First-principles data

hexagonal Laves phase Be2W, tantalum replacing tungsten, on 1 of 12 sublattice sites by DFT-LDA → mean density of states in a window of roughly ±0.4 eV centred on EF 0.269 states/eV per atom
In5Ni2Zr (100) (space group I4/mmm), 6.5 Å slab by GGA-PBEsol → calculated band gap 0.0 eV
CdO6Rb2Se2 (space group R-3m), arsenic replacing oxygen, on 1 of 24 sublattice sites by HSE → calculated largest gap near EF 2.068 eV, calculated energy gap between occupied and unoccupied states 1.706 eV, M_tot per cell 1 μ_B, maximum local spin moment 0.418 μ_B [measured: undoped CdO6Rb2Se2 (R-3m): band gap = 4.75 eV (powder, UV-vis diffuse reflectance)]
Nb2Co3Sn (space group P63/mmc) by MACE-MPA-0 (machine-learned potential) → cell volume per atom 14 A^3/atom
Sn2GeTe3Se (space group Cm) by r²SCAN → K0 36 GPa
SrY2O4 (strontium yttrium oxide) (space group I41/amd), potassium replacing strontium, on 1 of 4 sublattice sites by SCAN+rVV10 → calculated largest gap near EF 4.029 eV, calculated energy gap between occupied and unoccupied states 0.000 eV [measured: undoped SrY2O4 (Pnma): band gap = 6.1 eV (vacuum-ultraviolet reflectance)]
beta-mercuric sulfide (space group F-43m), arsenic replacing mercury, on 1 of 27 sublattice sites by r²SCAN → ΔE_sub 1.6 eV
Al2As6BGa3 (space group P1), mercury replacing aluminum (site 1 of 2), on 1 of 4 sublattice sites by HSE → ΔE_sub 2.3 eV
CdGaSbTe (11-20) (space group R3m), 4.4 Å slab by HSE12s → ionization energy 5.6 eV
AlAsGaP (11-20) (space group P3m1), 5.9 Å slab by HSE → calculated minimum direct energy gap 2.023 eV
BaInPt2 (space group P63/mmc) by GGA-PBEsol → K0 62 GPa
Ba2Pt4Ga3Sb (space group C222), neutral Sb-on-Pt antisite (site 1 of 3), 30-atom cell, from the pure elements by r²SCAN → formation energy E_f 1.0 eV
Sb6S4Te5, neutral Sb vacancy (site 5 of 6) in a sheet, 30-atom cell, from the pure elements by HSE (remark: doubtful: it includes the strain energy of another functional's geometry) → formation energy E_f 1.3 eV
AuZr (100) (space group P4/nmm), 12.3 Å slab by r²SCAN+SOC → mean density of states in a window of roughly ±0.2 eV centred on EF 0.659 states/eV per atom
Cd3S2Te (10-10) (space group P63mc), 7.4 Å slab by r²SCAN+rVV10 → ionization energy 5.4 eV
FeIr2Zn (space group P4/mmm), Mn substituting for Ir, 1 in 16 by GGA-PBEsol → length of lattice vector a 2.707 Å, length of lattice vector c 7.123 Å, ⟨dNN⟩ (dopant site, 12-fold coordination) 2.638 Å, relative variation of the volume per atom -0.415 %
Br3CsPd (010) (space group C2/m), 16.1 Å slab by r²SCAN → ionization energy 6.4 eV
Co7V (space group Fm-3m), tantalum replacing vanadium, on 1 of 4 sublattice sites by AM05 (remark: doubtful) → mean density of states in a window of roughly ±0.4 eV centred on EF 1.210 states/eV per atom, spin polarization around the Fermi energy -47.08 %, M_tot per cell 34.31 μ_B, maximum local spin moment 1.770 μ_B
N6STe2Zr6 (space group P-31m) by GGA-PBEsol → K0 151 GPa
BaCaO6ScTa (space group F-43m) by HSE → mass per unit volume 6.183 g/cm^3, mean nearest-neighbour (NN) spacing 2.168 Å, length of lattice vector a 8.125 Å, mean nearest-neighbour (NN) distance of barium for a coordination number of 12 2.873 Å, mean nearest-neighbour (NN) distance of calcium for a coordination number of 12 2.873 Å
AuPtTi (101) (space group P4/nmm), 9.3 Å slab by AM05 → mean density of states in a window of roughly ±0.2 eV centred on EF 0.721 states/eV per atom
ordered Cd0.25Zn0.75O (space group P21), neutral oxygen vacancy (site 3 of 4), relative to the pure elements, supercell of 32 atoms by GGA-PBEsol → formation energy E_f 2.7 eV
SnPt2O6 (space group C2/m), sheet, 2 layers by mTASK → ionization energy 7.0 eV
Hf3S2Se6Zr (space group Pm), isolated sheet, 2 ML by rVV10 → ionization energy 5.8 eV
In2S3 (space group R-3c), Ir substituting for In, 1 in 12 by HSE → calculated largest gap near EF 1.344 eV, calculated energy gap between occupied and unoccupied states 1.344 eV [measured: undoped In2S3 (β, I41/amd): band gap = 2.0 eV]
CuLa2Si2 (space group C2/m), tin replacing silicon (3-fold site), on 1 of 12 sublattice sites by AM05 → mean density of states in a window of roughly ±0.4 eV centred on EF 0.646 states/eV per atom
HfLi2Na2O4 (space group P-1) by mBEEF → energy at which optical absorption first reaches 10 per micrometre 4.857 eV, R(589 nm) 7.998 %, index of refraction at 589 nm 1.789, optical constant k at λ = 589 nm 0.000, index of refraction at 193 nm 2.014, optical constant k at λ = 193 nm 0.521
HfSe3TeTi (space group P3m1), iodine replacing tellurium, on 1 of 4 sublattice sites by r²SCAN+SOC (remark: doubtful: it includes the strain energy of another functional's geometry) → ΔE_sub -0.1 eV
AlAu6Pd2, (100)-oriented film, thickness ≈ 14 Å, indices referred to the ordered cell by HSE → calculated band gap 0.0 eV
La7Mg (space group Fm-3m), neutral lanthanum antisite on the magnesium site, cell size N_atoms = 32 by HSE → mean density of states in a window of roughly ±0.4 eV centred on EF 1.071 states/eV per atom
Au3Bi2In (space group C2/m), zinc replacing indium, on 1 of 6 sublattice sites by GGA-PBEsol → length of lattice vector a 7.610 Å, b lattice parameter 13.61 Å, length of lattice vector c 5.515 Å, ⟨dNN⟩ (dopant site, 6-fold coordination) 2.698 Å, relative variation of the volume per atom -0.974 %
C3NbTi2 (space group P-3m1), neutral hydrogen interstitial, relative to the pure elements, supercell of 24 atoms by HSE (remark: doubtful: it includes the strain energy of another functional's geometry) → formation energy E_f 1.1 eV